DFT results

| Formula | Space group | Case | experiment | Functional | Remark | Highest-frequency Γ mode without LO–TO splitting [cm-1] |
|---|---|---|---|---|---|---|
| chalcopyrite BeSnAs2 | - | - | - | r2SCAN | without LO-TO splitting | 517 |
| SrCaCd | P4/nmm | - | - | HSE06 | without LO-TO splitting | 200 |
| Sc2ZrN3 | Immm | -0.5% uniaxial strain along [010] | - | HSE12s | without LO-TO splitting | 572 |
| MgHg6Se5Te2 | R3m | - | - | MACE-MPA-0 (machine-learned potential) | without LO-TO splitting | 278 |
| delafossite CuGaO2 | - | (10-10)-plane biaxial strain: -0.5% | unstrained CuGaO2 (rhombohedral delafossite, R-3m): highest zone-centre phonon = 729 cm⁻¹ (Raman spectroscopy) | r2SCAN | without LO-TO splitting | 736 |
| InGaAl2N4 | P3m1 | - | - | r2SCAN | without LO-TO splitting | 806 |
| Ca2Au2AsP | P3m1 | - | - | PBEsol | without LO-TO splitting | 230 |
| MoPt3 | P63/mmc | - | - | MACE-MPA-0 (machine-learned potential) | without LO-TO splitting | 170 |
| SrZrAu2 | P4/mmm | - | - | r2SCAN | without LO-TO splitting | 154 |
| Sr2PtAu3 | R-3m | - | - | MACE-MPA-0 (machine-learned potential) | without LO-TO splitting | 147 |
| LaSc3S4 | Pm-3m | -1.5% biaxial strain in the (001) plane | - | HSE12 | without LO-TO splitting | 418 |
| Ba2TlNbO6 | Fm-3m | - | - | HSE06 | without LO-TO splitting | 809 |
| Mn2As | P4/nmm | - | - | r2SCAN | without LO-TO splitting | 266 |
| PbSnO3 | R-3 | 9 GPa | - | PBEsol | without LO-TO splitting | 630 |
| SrCuSeF | P4/nmm | +2% uniaxial strain along [110] | - | PBEsol | without LO-TO splitting | 306 |
| IrRhZnGa | F-43m | - | - | HSE06 | without LO-TO splitting | 223 |
| PbZn3Se2Te2 | Amm2 | - | - | PBEsol | without LO-TO splitting | 217 |
| CaZnAsF | P4/nmm | - | - | r2SCAN | without LO-TO splitting | 314 |
| CsAgCdO2 | C2/m | on the lattice of CsNaCdO2 | - | HSE06 | without LO-TO splitting | 489 |
| RbNa2Sc3S6 | Cm | - | - | HSE12 | without LO-TO splitting | 359 |
| Cu4Zn2Sn2Se7S | P1 | 1.5 GPa | - | PBEsol | without LO-TO splitting | 316 |
| InAl3P3Sb | Amm2 | on the lattice of GaAl3P3Sb | - | PET-OMat-S (machine-learned potential) | without LO-TO splitting | 416 |
| Hf2Ta3N4 | P-3m1 | - | - | PBEsol | without LO-TO splitting | 566 |
| LaScPt2Zn | I-4m2 | +3% biaxial strain in the (001) plane | - | HSEsol | without LO-TO splitting | 244 |